First-principles data

- hexagonal C6 Fe1 Gd3 Mn1 in P6₃/m, hexagonal: PBE+U lattice constant a 8.140 Å, lattice constant c 5.031 Å
- GeSi3O8 in C2, at 8 GPa: PBEsol lattice constant a 6.561 Å, lattice constant b 6.530 Å, lattice constant c 6.288 Å, density 3.512 g/cm³, mean distance to the nearest neighbour 1.629 Å, shortest distance from Si to its first shell of neighbours 1.614 Å
- rhombohedral Fe1 Lu1 Ni1 O4 in R3m, rhombohedral, -2% (0001) biaxial strain: PBE lattice constant a 3.350 Å, lattice constant c 24.98 Å, density 7.251 g/cm³, mean distance to the nearest neighbour 1.964 Å, shortest distance from Fe to its first shell of neighbours 1.886 Å, longest distance from Fe to its first shell of neighbours 1.935 Å
- Mg2Cd2SeTe3 in Fmm2, +1.6% biaxial strain in the (001) plane: PBEsol lattice constant a 9.138 Å, lattice constant b 9.166 Å, lattice constant c 12.33 Å, density 4.730 g/cm³, mean distance to the nearest neighbour 2.687 Å, shortest distance from Te to its first shell of neighbours 2.785 Å
- orthorhombic Ge2 Ir1 Ni1 in Pmn2₁, orthorhombic: PBEsol lattice constant a 3.582 Å, lattice constant b 5.331 Å, lattice constant c 6.038 Å, density 11.41 g/cm³, mean distance to the nearest neighbour 2.404 Å, shortest distance from Ge to its first shell of neighbours 2.400 Å
- Si in Pm-3m, at 10 GPa: PBE lattice constant a 2.465 Å, density 3.113 g/cm³, mean distance to the nearest neighbour 2.465 Å; vs experiment: Si (phase not stated) at ambient pressure: density = 2.33 g/cm³ (p+ diffused layer)
- monoclinic Cr2 F5 in C2/c, monoclinic, -0.75% uniaxial strain parallel to [010]: PBE lattice constant a 8.064 Å, lattice constant b 7.461 Å, lattice constant c 7.215 Å, density 3.563 g/cm³, mean distance to the nearest neighbour 1.937 Å, shortest distance from Cr to its first shell of neighbours 1.917 Å; vs experiment: Cr2 F5 (C2/c): a = 7.753, b = 7.523, c = 7.448 Å (2 K, neutron powder diffraction, on the paper's own axes)
- HfSnSe4 in P2/m, at 4 GPa: PBE+D3(BJ) lattice constant a 5.720 Å, lattice constant b 3.694 Å, lattice constant c 6.543 Å, density 7.365 g/cm³, mean distance to the nearest neighbour 2.658 Å
- orthorhombic Ge1 Ni5 Pd1 Si5 in Pmm2, orthorhombic: PBEsol lattice constant a 3.104 Å, lattice constant b 3.262 Å, lattice constant c 14.26 Å, density 7.047 g/cm³, mean distance to the nearest neighbour 2.318 Å
- In3AlSb4 in Pmm2, -0.75% biaxial strain in the (100) plane: PBEsol lattice constant a 4.560 Å, lattice constant b 9.001 Å, lattice constant c 6.338 Å, density 5.481 g/cm³, mean distance to the nearest neighbour 2.726 Å, shortest distance from In to its first shell of neighbours 2.787 Å
- rhombohedral S8 Sn3 Zr1 in R3̄m, rhombohedral, -0.8% uniaxial strain parallel to [0001]: PBE lattice constant a 7.481 Å, lattice constant c 18.10 Å, density 3.996 g/cm³, mean distance to the nearest neighbour 2.598 Å, shortest distance from S to its first shell of neighbours 2.596 Å, longest distance from S to its first shell of neighbours 2.605 Å
- Cd1 Cl4 Mn1, 2D sheet, uniaxially strained in-plane by -1%, normal to a shortest lattice vector: PBEsol lattice constant a 3.727 Å, lattice constant b 6.402 Å, mean distance to the nearest neighbour 2.533 Å, height between the outermost atoms 2.858 Å, shortest distance from Cd to its first shell of neighbours 2.610 Å, longest distance from Cd to its first shell of neighbours 2.613 Å
- trigonal Ca1 Cr2 O8 Si2 in P3̄c1, trigonal: PBE+U lattice constant a 5.172 Å, lattice constant c 15.83 Å
- Mo2SSe2Te in P-3m1: PBE+D3(BJ) lattice constant a 3.296 Å, lattice constant c 25.64 Å, density 7.011 g/cm³, mean distance to the nearest neighbour 2.522 Å
- FeCo2Pt in Pmm2, +2.4% uniaxial strain along [010]: PBEsol lattice constant a 2.606 Å, lattice constant b 4.238 Å, lattice constant c 4.377 Å, density 12.67 g/cm³, mean distance to the nearest neighbour 2.506 Å, shortest distance from Fe to its first shell of neighbours 2.476 Å
- tetragonal In1 N4 Sc2 Y1 in I4̄m2, tetragonal, -1.6% uniaxial strain parallel to [110]: PBEsol lattice constant a 4.598 Å, lattice constant c 9.281 Å, density 5.919 g/cm³, mean distance to the nearest neighbour 2.242 Å, shortest distance from Y to its first shell of neighbours 2.302 Å, longest distance from Y to its first shell of neighbours 2.399 Å